Calculations on NiCu2Sn4 [R-3m] (-3% biaxial strain in the (0001) plane) with MACE-MPA-0 (machine-learned potential) yield a volume of 19.6 Å³ per atom. Calculations on Pb2Be2KRb3 [Pm] with r²SCAN yield a hole mass (harmonic mean over directions) of 1.105 m_e. With PBEsol, we obtain for Zn2Sn4S3Se3 [C2/m] (at 3 GPa) a density of states within about 0.4 eV of the Fermi level of 0.185 states/eV per atom. With PBEsol, we obtain for Hg4Se3S [P-43m] a volume of 28.1 Å³ per atom. Calculations on L10 FeNi [P4/mmm] ([001], [110] shear strain component = +6.75%) with LDA yield a density of states within about 0.2 eV of the Fermi level of 0.761 states/eV per atom, a mean Fermi velocity of 3.874 10⁵ m/s, a spin polarisation near the Fermi level of -6.15 %, a largest spin moment on one atom of 2.327 μB, an energy relative to the unstrained cell of 24.35 meV/atom and a shear stress of 11.11 GPa. Experiment gives unstrained FeNi (alloy, Fm-3m) an ordered moment of 2.6 μB (for Fe, neutron diffuse scattering). Calculations on ZrNa2SO6 [R-3] with PBEsol yield a mean electron mass of 0.53 electron masses. With r²SCAN+D3(BJ), we obtain for CN2OSe2 [P212121] (at 2 GPa) a longest distance from C to its first shell of neighbours of 1.165 Å and a change in volume of -10.94 %. Calculations on ZnIr4Co [P4/mmm] (constrained to the CoPt4Zn lattice) with r²SCAN yield a density of states within about 0.2 eV of the Fermi level of 0.946 states/eV per atom, a spin polarisation near the Fermi level of 0.52 % and a largest spin moment on one atom of 2.021 μB. With PET-OMAD-S (machine-learned potential), we obtain for ZnGeTe2 [P4/mmm] a shear modulus (Hill average) of 31.30 GPa, a Young's modulus (Hill average) of 79.64 GPa, an elastic constant C11 of 96.22 GPa, an elastic constant C12 of 53.49 GPa, an elastic constant C13 of 24.29 GPa and an elastic constant C33 of 128.3 GPa. Calculations on Mo3TaSe8 [P-6m2] (+0.8% isotropic strain within the (0001) plane) with r²SCAN+D3(BJ) yield a volume of 21.1 Å³ per atom. Calculations on Co10MoTa [R-3] with r²SCAN-L yield a density of states within about 0.4 eV of the Fermi level of 1.103 states/eV per atom, a spin polarisation near the Fermi level of -40.48 % and a largest spin moment on one atom of 1.296 μB. With PBE0, we obtain for ScGe3O6H3 [R3m] (at 6 GPa) a computed smallest direct gap of 3.803 eV. Calculations on MnCr2NbO8 [Cm] with r²SCAN yield a density of 4.519 g/cm³, a mean distance to the nearest neighbour of 1.854 Å, a lattice constant a of 12.20 Å, a lattice constant b of 3.793 Å, a lattice constant c of 6.328 Å and a β of the conventional cell of 107.6 °. With PBEsol, we obtain for AgGaBa2O4 [P4/mmm] (constrained to the Ba2ScAgO4 lattice) a bulk modulus of 64 GPa. With r²SCAN, we obtain for ordered TiGa0.75Al0.25 [Pmm2] (constrained to the Zr4Ga3Al lattice) a density of states within about 0.2 eV of the Fermi level of 0.889 states/eV per atom, a shear modulus (Hill average) of 40.51 GPa, a Young's modulus (Hill average) of 95.43 GPa, a Poisson's ratio (Hill average) of 0.178, a longitudinal speed of sound in a polycrystal of 4.759 km/s and a transverse speed of sound in a polycrystal of 2.979 km/s. With mBEEF, we obtain for BiTaGa2O8 [Cmmm] (at 6 GPa) a volume of 11.0 Å³ per atom. Calculations on Ni2PdCo3 [P3m1] with EAM (force field) yield a volume of 11.8 Å³ per atom. With r²SCAN, we obtain for CdCr2C [R3m] a density of states within about 0.2 eV of the Fermi level of 0.521 states/eV per atom, a mean Fermi velocity of 2.627 10⁵ m/s, a spin polarisation near the Fermi level of -0.78 %, a shear modulus (Hill average) of 63.89 GPa, a Young's modulus (Hill average) of 163.2 GPa and an elastic constant C11 of 224.1 GPa. With SCAN, we obtain for MoIr3Al2 [P4/mmm] a density of states within about 0.2 eV of the Fermi level of 0.208 states/eV per atom. Calculations on BiCoTi6 [Pm-3] (at 6 GPa) with HSEsol+SOC yield a computed band gap of 0.00 eV. Calculations on Ti2RuCoSb2 [R3m] (on the lattice of Ti2FeCoSb2) with HSE06 yield a density of states within about 0.2 eV of the Fermi level of 0.558 states/eV per atom. With mBEEF, we obtain for Ni2UGe2 [I4/mmm] a density of states within about 0.4 eV of the Fermi level of 0.809 states/eV per atom and a largest spin moment on one atom of 2.300 μB. Calculations on Co4VGe6 [I-42m] with r²SCAN (remark: doubtful: the average over energy may be far from the value at the Fermi level itself, and can even change the other way) yield a density of states within about 0.4 eV of the Fermi level of 0.483 states/eV per atom. Calculations on Pb3Cd2Se5 [R-3m] (-1% uniaxial strain along [11-20]) with SevenNet-0 (machine-learned potential) yield a volume of 27.3 Å³ per atom. Calculations on FeWO4 [P-1] with BLYP yield a density of states within about 0.4 eV of the Fermi level of 0.492 states/eV per atom, a spin polarisation near the Fermi level of -99.82 % and a largest spin moment on one atom of 3.591 μB. As measured, FeWO4 (P2/c) has an ordered moment of 4.75 μB (for Fe, at 30 K, by neutron diffraction, on a powder). Calculations on CaSr2Br6 [C2/m] with HSE06+D3 yield a lattice constant a of 17.50 Å, a lattice constant b of 4.538 Å, a lattice constant c of 7.853 Å, a density of 3.701 g/cm³, a mean distance to the nearest neighbour of 2.971 Å and a β of the conventional cell of 91.50 °. With rev-vdW-DF2, we obtain for ordered InBr1.5I1.5 [P-6] (at 3 GPa) a computed smallest direct gap of 1.150 eV. Calculations on C52H32N6 [P-1] (at 1.5 GPa) with DD-RSH-CAM yield a computed smallest direct gap of 3.509 eV. Calculations on Co5NbTi4 [P4/mmm] (at 16 GPa) with rMS-RPBEl (remark: doubtful) yield a density of states within about 0.2 eV of the Fermi level of 0.696 states/eV per atom and a largest spin moment on one atom of 1.022 μB. Calculations on Sc2TaCo [Imm2] with r²SCAN yield a density of states within about 0.2 eV of the Fermi level of 0.718 states/eV per atom and a mean Fermi velocity of 3.051 10⁵ m/s. Calculations on Zn5ZrSc4 [P4/mmm] with r²SCAN+D3(BJ) yield an energy of formation of -0.41 eV per atom. Calculations on Ti3Si4C7 [R3m] with SOGGA (remark: doubtful) yield a mean electron mass of 0.76 electron masses.